As measured, VPt2 (Immm) has a formation enthalpy of -111.6 kJ/mol, or -0.3856 eV/atom (direct synthesis calorimetry at 1473 K). Calculations on MoPt2-type VPt2 with optB88-vdW (remark: doubtful: it includes the strain energy of another functional's geometry) yield a formation energy per atom of -0.53 eV per atom.
Calculations on YbZnSbF [P4/nmm] with SevenNet-0 (machine-learned potential) (remark: doubtful: it relaxed to a cell whose proportions differ from the given one's by over 8%) yield a formation energy per atom of -1.82 eV per atom.
Calculations on CdMg4S2Se3 [I-4m2] with PBEsol+D3(BJ) yield a formation energy per atom of -1.17 eV per atom.
Experiment gives HfTiO4 (orthorhombic alpha-PbO2 type, disordered, Pbcn) a formation enthalpy of -2034 kJ/mol (powder, 298 K, oxide-melt solution calorimetry with tabulated oxide enthalpies). With PBEsol, we obtain for HfTiO4 [Cmmm] a formation energy per atom of -3.36 eV per atom.
With PBEsol, we obtain for Fe7TlN2 [P4/mmm] a formation energy per atom of -0.06 eV per atom.
With PBEsol, we obtain for K2ScTlI6 [R3] a formation energy per atom of -1.39 eV per atom.
With r²SCAN+rVV10, we obtain for CrTa4NbGe6 [P2/m] a formation energy per atom of 0.04 eV per atom.
With vdW-DF2, we obtain for Mg3CdSn2O6 [P4mm] (remark: doubtful: it includes the strain energy of another functional's geometry) a formation energy per atom of -1.94 eV per atom.
With MACE-MPA-0 (machine-learned potential), we obtain for NbCu3 [Fm-3m] a formation energy per atom of 0.11 eV per atom.
Calculations on TiCu7 [P-6m2] with SevenNet-l3i5 (machine-learned potential) yield a formation energy per atom of 0.01 eV per atom.
Calculations on PdAu2In4 [R-3m] with HSE06 (remark: doubtful: it includes the strain energy of another functional's geometry) yield a formation energy per atom of -0.34 eV per atom.
With PBEsol, we obtain for Ca3Mg3In2Ga [P-62m] a formation energy per atom of -0.37 eV per atom.